DFT results

We ran PBEsol+D3(BJ) on BaSrO2 (R-3m) (-3% biaxial strain in the (0001) plane) and found that its lowest optical-branch frequency at the BZ center (negative for an imaginary mode) is 79.54 1/cm and its ε_∞ (isotropic average) is 4.207.
We ran DFT-PBEsol on BeCdZnSe3 (P3m1) (remark: doubtful) and found that its ε_∞ (isotropic average) is 7.193 and its polarization-averaged long-wavelength refractive index is 2.682.
We ran DFT (LDA) on Ba2CoMoO6 (Fm-3m) and found that its density of states within about 0.2 eV of the Fermi energy is 0.452 states/eV per atom, its spin polarization ratio near the Fermi energy is -99.81 % and its largest atomic spin magnetic moment is 2.579 μ_B. When it is measured, the ordered moment is 2 μB (for Co, 4 K, neutron diffraction).
When CsGa7 (R-3m) (+2% [0001] uniaxial strain, lateral dimensions fixed) is calculated with DFT (LDA), the density of states within about 0.4 eV of the Fermi energy is 0.205 states/eV per atom, the total energy per atom referenced to zero strain is 2.486 meV/atom and the applied uniaxial stress (σ > 0 for tension) is 1.759 GPa.